According to HSE, CuInSnSe4 (Imma) has a calculated lowest direct band-gap energy E_dir of 0.797 eV.
At the r²SCAN level, Nb3FeCu (Fmmm) shows a mass density of 8.317 g/cm3, a nearest-neighbor distance averaged over all atoms of 2.455 Å, a unit-cell parameter a of 5.268 Å, a lattice parameter b of 8.502 Å, a lattice parameter c of 14.20 Å and a d_avg (Nb site to first-shell neighbours) of 2.845 Å.
At the HSE12 level, Ag2HgSnSe3Te (Cm) shows an atomic volume of 30 Å3/atom.
According to r2SCAN+D4, AlB2P3 (P6_3mc, no. 186) has a calculated lowest direct band-gap energy E_dir of 1.493 eV.
At the PET-OMat-S+D3(BJ) (machine-learned potential) level, monoclinic scandium oxyfluoride (P2_1/c, no. 14) (-1% biaxial strain in the (001) plane) shows an atomic volume of 11 Å3/atom. Experiment gives unstrained ScOF (P21/c) a volume of 11.46 Å³/atom (diffraction).
According to HSE, Na6PO5Br (F-43m) has a calculated bandgap energy of 3.9 eV.
At the r²SCAN level, CaAs4 (P21/c) shows a mass density of 4.135 g/cm3, a nearest-neighbor distance averaged over all atoms of 2.526 Å, a unit-cell parameter a of 5.803 Å, a lattice parameter b of 5.617 Å, a lattice parameter c of 8.456 Å and a lattice angle β of the conventional cell of 98.09 degrees.
According to r²SCAN, PbGeTeO6 (P312) has a conduction-band effective mass of 0.42 m_0.
At the PET-OMAD-S+D3(BJ) (machine-learned potential) level, C16H24Cl2N2O4 (P-1, no. 2) (+2% biaxial strain in the (001) plane) shows an elastic strain energy of 0.321 meV per atom and a mean in-plane stress σ∥ (positive = tensile) of 0.321 GPa.
According to r²SCAN, Ba3Ga2Ge2 (Immm, no. 71) has a K0 of 37 GPa.
According to EAM (force field), Ag5Au2 (I4/mmm) has a lowest ω_opt(Γ) (< 0 if imaginary) of 40.08 1/cm.
According to SevenNet-0 (machine-learned potential), CuIn2Bi (R3m, no. 160) (+1.2% biaxial strain in the (0001) plane) has an atomic volume of 25 Å3/atom.
According to rev-vdW-DF2, LiH2I (P2_1/m, no. 11) has a unit-cell parameter a of 4.123 Å, a lattice parameter b of 4.137 Å, a lattice parameter c of 9.454 Å, a mass density of 2.798 g/cm3, a nearest-neighbor distance averaged over all atoms of 1.797 Å and a lattice angle β of the conventional cell of 90.19 degrees.
At the GGA-PBEsol level, Ti3RuZn2 (I4/mmm, no. 139) (I4/mmm order with 67% unlike pairs) shows a ΔEf of -0.3 eV per atom.
According to SevenNet-0 (machine-learned potential), Ta2Re (I4/mmm, no. 139) has an elastic constant C44 of 47.55 GPa, a Poisson's ratio (Hill) of 0.427, a longitudinal sound speed in the polycrystalline material of 3.907 km s⁻¹, a polycrystalline transverse sound velocity of 1.394 km s⁻¹ and a θD^el of 182.7 K.
At the GGA-PBEsol level, PuSi3 (Pm-3m, no. 221) (remark: not the ground state) shows an elastic constant C44 of 92.98 GPa, a largest local magnetic moment (spin contribution) of 4.089 μ_B, a Poisson's ratio (Hill) of 0.183, a longitudinal sound speed in the polycrystalline material of 5.169 km s⁻¹, a polycrystalline transverse sound velocity of 3.219 km s⁻¹ and a θD^el of 420.5 K.